Simulation summary

Fe2CoNi (P4/mmm) was studied in LDA, where its lattice parameter a equals 2.849 Å, its length of lattice vector c equals 5.212 Å, its density equals 9.004 g/cm3, its average distance from each atom to its closest neighbor equals 2.398 Å, its minimum first-shell distance around Fe equals 2.397 Å and its longest Fe bond length in the first coordination shell equals 2.849 Å.
ScInAlGaO6 (R3) (-0.75% biaxial strain in the (0001) plane) was studied in GGA-PBEsol, where its electron band mass equals 0.35 mₑ.
Zr2CoAuIn (Cmmm) was studied in MACE-MPA-0 (machine-learned potential), where its modulus of rigidity (Hill average) equals 41.19 GPa and its Young's modulus (Voigt–Reuss–Hill average) equals 109.2 GPa.
V5BSi3 (P6_3/mcm) was studied in GGA-PBE, where its ΔE_f equals -0.64 eV/atom.
anatase-type tin dioxide (-4.5% biaxial strain in the (100) plane) was studied in HSE06@PBE, where its theoretical minimum vertical band gap equals 4.327 eV. In the lab, unstrained SnO2 (tetragonal, P42/mnm) shows a band gap of 3.6 eV.
Sn3Ge2SiN8 (C2/m) (+1% uniaxial strain along [001]) was studied in PET-OMat-S (machine-learned potential), where its volume equals 11.6 A^3/atom.
CaCo2ZrO6 (P4/mmm) was studied in PBE+U, where its theoretical minimum vertical band gap equals 1.059 eV.
Co6PtNi (P4/mmm) was studied in EAM (force field), where its modulus of rigidity (Hill average) equals 59.34 GPa, its Young's modulus (Voigt–Reuss–Hill average) equals 160.5 GPa, its elastic stiffness c11 equals 221.7 GPa, its elastic stiffness c12 equals 161.0 GPa, its elastic stiffness c13 equals 161.6 GPa and its elastic stiffness c33 equals 217.1 GPa.
Within GW (G0W0 from PBE), anatase-type ZrO2 (I41/amd) (+1% uniaxial strain along [001]) is found to have a theoretical minimum vertical band gap of 5.929 eV. In the lab, unstrained ZrO2 (monoclinic, P21/c) shows a smallest direct gap of 5.3 eV (electron energy loss spectroscopy).
A 2D sheet of HfSn2S5Se was studied in HSE06@PBE (remark: doubtful), where its valence band maximum below the vacuum level equals 6.87 eV.
SrAl2ZrO6 (P4/mmm) was studied in SevenNet-l3i5 (machine-learned potential), where its volume equals 10.3 A^3/atom.
Within HSE06@PBE, a 2D sheet of NaNbCl6 (sodium hexachloroniobate) (+1.5% biaxial strain in its plane) is found to have a conduction band minimum below the vacuum level of 4.66 eV.
Within GGA-PBEsol, Al2Cu (I4/mmm) (+2% uniaxial strain along [100], other dimensions held) (remark: doubtful) is found to have a total energy per atom referenced to zero strain of 2.809 meV atom⁻¹.
ordered Sc0.5Ga0.5N (P3m1) was studied in GGA-PBE, where its volume equals 13.2 A^3/atom.
Within SevenNet-0 (machine-learned potential), Si3C (P3m1) (+0.8% biaxial strain in the (0001) plane) (remark: doubtful: it relaxed to a cell whose proportions differ from the given one's by over 8%) is found to have a volume of 14.4 A^3/atom.
CSiO4 (F-43m) was studied in PBE+rVV10L, where its Poisson's ratio (Voigt–Reuss–Hill average) equals 0.330, its speed of sound (longitudinal, polycrystalline) equals 11.28 km s⁻¹, its transverse acoustic velocity v_T in polycrystalline form equals 5.684 km s⁻¹ and its θ_D from elastic constants equals 796.9 K.